Computed values

Within PET-OMat-S (machine-learned potential), sodium aluminum silicide (NaAlSi) (space group P4/nmm, No. 129) (+0.75% (001) biaxial strain) is found to have a volume of 21 Å³ per atom. In experiments on unstrained NaAlSi (P4/nmm), the volume is 21.03 Å³/atom (diffraction).
B$_{2}$AlP$_{3}$ (space group P3m1, No. 156) was studied in DFT (PBE) (remark: doubtful), where its density of states within about 0.4 eV of the Fermi level equals 0.082 states/eV per atom.
BaGeF$_{6}$ (space group R$\bar{3}$m, No. 166) (+2.4% (0001) biaxial strain) was studied in MACE-MPA-0 (machine-learned potential), where its lowest optical phonon at the zone centre (negative if imaginary) equals 47.30 cm⁻¹.
Within DFT (PBE), sodium platinum oxide (Na$_{4}$PtO$_{4}$) (space group I4/m, No. 87) is found to have a density of states within about 0.2 eV of the Fermi level of 1.057 states/eV per atom, a shear modulus (Hill average) of 23.31 GPa, a Young's modulus (Hill average) of 59.39 GPa, an elastic constant C11 of 70.02 GPa, an elastic constant C12 of 18.64 GPa and an elastic constant C13 of 30.87 GPa.
vanadium nickel phosphide (VNiP) (space group F$\bar{4}$3m, No. 216) was studied in SevenNet-l3i5 (machine-learned potential), where its volume equals 13 Å³ per atom.
Within r2SCAN+D3(BJ), CdZnCl$_{2}$Br$_{2}$ (space group Cm, No. 8) is found to have a shortest distance from Zn to its first shell of neighbours of 2.463 Å and a longest distance from Zn to its first shell of neighbours of 2.634 Å.
Au$_{2}$NiSn intermetallic (space group Fm$\bar{3}$m, No. 225) was studied in r2SCAN meta-GGA, where its energy of formation equals 0.1 eV per atom.
Pd was studied in DFT-LDA, where its density of states within about 0.2 eV of the Fermi level equals 2.047 states/eV per atom and its mean Fermi velocity equals 3.097 10⁵ m/s.